Mo2V2STe7 (P3m1, no. 156) by rev-vdW-DF2 -> volume 24.2 Å³/atom
Ag2HgSiSe2Te2 (Cm), Cm order with 58% unlike pairs by r2SCAN meta-GGA -> volume 28.5 Å³/atom
CaMgGe (P-62m), +1.6% uniaxial strain along [0001] by DFT (PBEsol) -> volume 22.8 Å³/atom
B2 RuGa, (001) in-plane biaxial strain of -1.5% by optB88-vdW -> volume 13.9 Å³/atom; vs observed: unstrained RuGa (Pm-3m): volume 13.64 Å³/atom (diffraction)
Ga4SnSb2Te (Fmm2), +0.8% biaxial strain in the (001) plane by Hartree-Fock -> volume 31.3 Å³/atom
CaIrAlSn (Cmc21, no. 36), pressure: 2 GPa by PET-OMat-S (machine-learned potential) -> volume 20.6 Å³/atom
InGaAl2P2SbAs (Cm), -1% biaxial strain in the (010) plane by DFT (PBEsol) -> volume 23.8 Å³/atom
Sr2HgAsSb (Cmc21, no. 36), (001) in-plane biaxial strain of -0.5% by r2SCAN meta-GGA -> volume 31.2 Å³/atom
YLuAu6 (Pmm2, no. 25), +0.75% axial strain in the [001] direction by r2SCAN meta-GGA -> volume 19.5 Å³/atom
LaCoGa5 (P4/mmm, no. 123) by DFT (PBEsol) -> volume 18.0 Å³/atom
BaPbIrGe2 (I4mm, no. 107) by DFT (PBEsol) -> volume 23.2 Å³/atom
CH7N7O4 (Pc, no. 7), pressure: 1 GPa by PET-OMAD-S+D3(BJ) (machine-learned potential) -> volume 8.4 Å³/atom; vs observed: CH7N7O4 (Pc) at ambient pressure: volume 9.59 Å³/atom (293 K, diffraction)
CaCoF6 (R-3m, no. 166) by DFT (PBEsol) (remark: doubtful) -> volume 11.2 Å³/atom
PtAu (Pm-3m, no. 221) by HSE06 hybrid DFT -> volume 16.4 Å³/atom
KNi2IO6 (R3, no. 146) by PET-OMat-S (machine-learned potential) (remark: not the ground state) -> volume 12.6 Å³/atom
AgGaO2 (Pna21), +1% biaxial strain in the (100) plane by r2SCAN meta-GGA -> volume 13.7 Å³/atom; vs observed: unstrained AgGaO2 (Pna21): volume 13.59 Å³/atom (293 K, diffraction)